Computed values

compound & symmetry & system & method & remark & result & measured \\
\hline
CdHg2S2Se & Cmc21 & - & PET-MAD-S 1.6 (machine-learned potential) & - & bulk modulus 53 GPa & - \\
BaSrCa2Zn4Sn4 & C2/m & - & DFT-r2SCAN & doubtful: it relaxed to a cell whose proportions differ from the given one's by over 8% & volume 27.3 Å³/atom & - \\
CdAs2 & I4122 & Cu substituting for As, 1 in 16 & DFT-r2SCAN & - & substitution energy 1.76 eV & - \\
YRuCo2Ga4 & R-3m & - & DFT-r2SCAN & - & density of states within about 0.2 eV of the Fermi level 0.484 states/eV per atom & - \\
ScIrGa2(001) & P21/m & thickness t = 9.6 Å & BEEF-vdW & - & work function 3.63 eV & - \\
SnGeTe3 & Ima2 & - & DFT-PBEsol & without LO-TO splitting & top optical phonon 162 cm-1 & - \\
Sc5SnTe5(100) & C2/m & thickness t = 6.1 Å & DFT-PBEsol & - & work function 3.97 eV & - \\
TiNb4C4 & I4/m & neutral Nb-on-Ti antisite, 36-atom cell, chemical potentials of the pure elements & PET-OMat-S (machine-learned potential) & - & defect formation energy 0.53 eV & - \\
Mn2Pt6Ni(001) & Fmmm & thickness t = 5.8 Å & DFT-PBEsol & not the ground state & net moment 0.93 μB/atom & - \\
AgCu8Se6 & R-3 & - & DFT-r2SCAN & - & density of states within about 0.4 eV of the Fermi level 0.547 states/eV per atom & - \\
PtAs & P63/mmc & (10-10) surface, 13.4 Å film & HISS & - & work function 5.05 eV & - \\
Fe4CoPt2Ni & P4mm & - & DFT-r2SCAN & - & energy of formation -0.21 eV/atom & - \\
Fe2CoPd9 & P4/mmm & Ni at the Co position, on 1 of 4 sublattice sites & r2SCAN+rVV10 & - & net spin moment of the cell 46.19 μB; largest spin moment on one atom 3.567 μB & - \\
Sc6WSb2 & P31m & neutral Sb-on-Sc antisite (12-fold site), 27 atoms/cell & r2SCAN0 & doubtful & computed widest gap near the Fermi level 1.055 eV; computed gap between filled and empty levels 1.055 eV & - \\
V3FeGaSe8 & R3m & neutral Fe-on-V antisite, 26-atom cell & DFT-PBEsol & - & density of states within about 0.4 eV of the Fermi level 0.477 states/eV per atom; spin polarisation near the Fermi level -20.47 %; net spin moment of the cell 3.188 μB; largest spin moment on one atom 0.838 μB & - \\
VW2(001) & I4/mmm & thickness t = 13.9 Å & DFT-r2SCAN & - & surface energy 4.53 J/m2 & - \\
NbIr(001) & P21/m & thickness t = 4.9 Å & PBEsol+DMFT & - & largest lasting moment of a d shell in the paramagnet 0.086 μB; largest instantaneous moment of a d shell 1.733 μB; mass enhancement of the quasiparticles 1.078 & - \\
niobium oxide dibromide (NbOBr2) & C2 & - & rVV10 & - & volume 23.2 Å³/atom & - \\
Ta2W9Mo & I4/mmm & neutral W vacancy (site 1 of 4), 24-atom cell, chemical potentials of the pure elements & DFT-PBEsol & - & defect formation energy 3.75 eV & - \\
Pu2O2ICl & P4mm & - & PBEsol+U & - & largest spin moment on one atom 5.144 μB & - \\
rock-salt calcium selenide & - & - & GW (G0W0@PBE) & - & computed band gap 3.51 eV & band gap = 3.85 eV \\
GaAl3AsSb3 & P3m1 & - & DFT-PBEsol & - & shear modulus (Hill average) 28.07 GPa; Young's modulus (Hill average) 72.04 GPa; elastic constant C11 94.45 GPa; elastic constant C12 39.84 GPa; elastic constant C13 28.24 GPa; elastic constant C33 117.4 GPa & - \\
rock-salt chromium nitride & - & Al at the Cr position, on 1 of 16 sublattice sites & DFT-PBEsol & not the ground state & density of states within about 0.4 eV of the Fermi level 0.929 states/eV per atom; spin polarisation near the Fermi level 50.00 %; net spin moment of the cell 28.6 μB; largest spin moment on one atom 1.783 μB & - \\
TiTa2Mo6 & P-31m & (10-10) surface, 13.3 Å film & r2SCAN+SOC & - & work function 4.58 eV & - \\
In3AlSe6 & Cm & Zr at the In position (4-fold site), on 1 of 12 sublattice sites & r2SCAN+D3(BJ) & - & computed gap between filled and empty levels 0.000 eV & - \\
WSiC2(11-20) & R3m & thickness t = 9.3 Å & DFT-PBEsol & - & work function 4.72 eV & - \\
Mg3Y3IrPt2 & P31m & neutral N interstitial defect, 27 atoms/cell & HSE12s & - & density of states within about 0.4 eV of the Fermi level 0.476 states/eV per atom & - \\
Pb5S2Se3 & Immm & neutral Se vacancy (site 1 of 2), 30 atoms/cell & DFT (LDA) & - & computed gap between filled and empty levels 0.147 eV & - \\
Ba2SrAg6 & P-31m & neutral Sr-on-Ba antisite, 27-atom cell, chemical potentials of the pure elements & TM & doubtful: it includes the strain energy of another functional's geometry & defect formation energy 0.08 eV & - \\
InAlGa3Sb5 & Cm & - & DFT-PBEsol & doubtful & extinction coefficient at 589 nm 1.781 & - \\
gallium arsenide (GaAs) & P42/mnm & - & DFT-r2SCAN & - & energy of formation -0.37 eV/atom & GaAs (F-43m): formation enthalpy = -71 kJ/mol, or -0.368 eV/atom (298 K) \\
HfAgZn(100) & P4/nmm & thickness t = 7.8 Å & DFT-r2SCAN & - & surface energy 1.68 J/m2 & - \\